First-principles data

| Formula | Symmetry | Case | measured | Functional | Remark | Result |
|---|---|---|---|---|---|---|
| Cd4SSe3 | I-42m | - | - | HSE06 | - | calculated band gap 1.6 eV |
| Ga2HgSe3 | P21/m | - | - | r2SCAN | - | compression modulus 10 GPa |
| Hf3N3Zr | I-43m | - | - | r2SCAN | - | enthalpy of formation -1.6 eV atom⁻¹ |
| AsMgPSi | I212121 | - | - | r2SCAN+rVV10 | - | maximum electromechanical coupling coefficient k_t² 0.4 %; piezoelectric charge coefficient d33 along the direction of its maximum 2.4 pC/N; piezoelectric coefficient e33 along the direction of its maximum 0.22 C/m2; highest e31,f of a substrate-clamped film 0.28 C/m2; highest longitudinal piezoelectric g constant 26.2 mV m/N; (e31,f²/ε)_max 0.8 GPa |
| half-Heusler ZrIrAs | F-43m | - | - | r2SCAN | - | compression modulus 170 GPa |
| Pd8Te | I4/mmm | - | - | r2SCAN | - | width of the energy window where the principal components of Re ε differ in sign 0.00 eV; C* value in CIELAB colour space 6.4; L* 86; red–green coordinate a* 0.00; b* 6; lowest plasma energy ħω_p over all polarisations 4.23 eV |
| AsNa2Te2 | P212121 | - | - | HSE06 | - | calculated direct gap Eg^dir 1.76 eV; calculated E_gap with SO coupling 1.62 eV |
| BaN4Sr2U(111) surface | Fmm2 | - | - | r2SCAN | - | γ_surf 0.7 J/m2 |
| B2BaO7Sb2 | Cmcm | - | - | HSE06 | - | calculated band gap 4.2 eV |
| CaCrLaO6V | Pc | - | - | r2SCAN+U | - | wavenumber of the softest optical phonon 93 1/cm |
| Sr2GaSbO6 | I4/m | (211) surface | - | r2SCAN | may be polar | γ_surf 1.4 J/m2 |
| In2S5Sr2 | P-3m1 | - | - | rev-vdW-DF2 | - | V/N 27 Å³/atom |
| CGeTiV | P-3m1 | - | - | r2SCAN | - | G 121 GPa; tensile modulus 297 GPa |
| TaTe6Zr2 | C2/m | - | - | r2SCAN, from the optical spectrum | - | conduction-electron plasma energy 3.12 eV |
| AgGaHg2Se4 | I-42m | - | - | HSE06 | - | calculated band gap 0.6 eV |
| barium vanadium trisulfide (BaVS3) | Cmc21 | (221) surface | - | r2SCAN | - | γ_surf 0.4 J/m2 |
| Er6MnTe2 | P-62m | - | - | r2SCAN | - | enthalpy of formation -0.7 eV atom⁻¹ |
| Hf4N2Zn | Cmcm | - | - | isotropic Eliashberg theory in r2SCAN | - | superconducting critical temperature Tc from the isotropic Eliashberg equations 0.0 K |
| chalcopyrite-type CuN2P | - | wavelength: 589 | - | HSE06 | - | n(589 nm, HSE06) 2.30; birefringence Δn (λ = 589 nm, HSE06 bands) 0.015 |
| In2Rh2Th | Cmc21 | - | - | r2SCAN, from the optical spectrum | - | conduction-electron plasma energy 2.84 eV |
| Hf4N4Zr | I4/m | - | - | r2SCAN | - | G 128 GPa; tensile modulus 326 GPa |
| Ag4O4SSe | P213 | - | - | r2SCAN | - | V/N 16 Å³/atom |
| tripotassium arsenide (K3As) | P63/mmc | - | - | HSE06+D3 | - | calculated band gap 0.8 eV |
| BiPd2Pr5 | I4/mcm | - | - | r2SCAN+rVV10 | 4f moments left out | net magnetization 0.0 μ_B/atom |
| RhTe2Th3 | C2/m | - | - | r2SCAN+rVV10 | - | theoretical density 9.65 g/cm³; decomposition energy (negative if stable) 0 meV atom⁻¹; E_coh per atom 6.17 eV atom⁻¹; electronic DOS g(EF) 0.37 per eV per atom |
| BeCdSb4Si2(101) surface | I-4 | - | - | r2SCAN | may be polar | γ_surf 0.7 J/m2 |
| Cs2F6V | Cmcm | - | - | r2SCAN+U | the magnetic order is undecided | site magnetic moment (max.) 0.76 μ_B; saturation magnetisation μ_0M_s 0.07 T; ferromagnetic stabilization energy relative to the lowest competing magnetic order 0.0 meV per magnetic atom |
| PbSnTe2 | R-3m | - | - | perturbation theory (r2SCAN) | - | ε_inf specified in the AMSET settings 33.4 |
| LaB3O6 | C2/c | - | - | Meep, on r2SCAN with the gap of HSE06 | - | metalens zone efficiency at 365 nm 30.9 % |
| La2W2O9 | P-1 | - | volume 13.37 Å³/atom (293 K, diffraction) | first-order quasi-harmonic phonons in HSE06 (with r2SCAN's k-mesh correction) | - | V(300 K) from first-order QHA with HSE06 13.68 Å³/atom; proportion of the positive thermal expansion contribution cancelled by negative-Grüneisen phonons at 300 K in HSE06 6 % |
| CoSb3 | Im-3 | - | band gap 0.23 eV (skutterudite) | HSE06 | - | calculated band gap 0.7 eV |
| Fe4Ga8Gd | I4/mmm | - | - | r2SCAN | - | G 51 GPa; tensile modulus 131 GPa |